NH4GdP4O12 (C2/c): calculated and measured properties

Volume
- expt.: 11.09 Å³/atom (293 K, diffraction)
- calculated, r²SCAN: 10.98 Å³/atom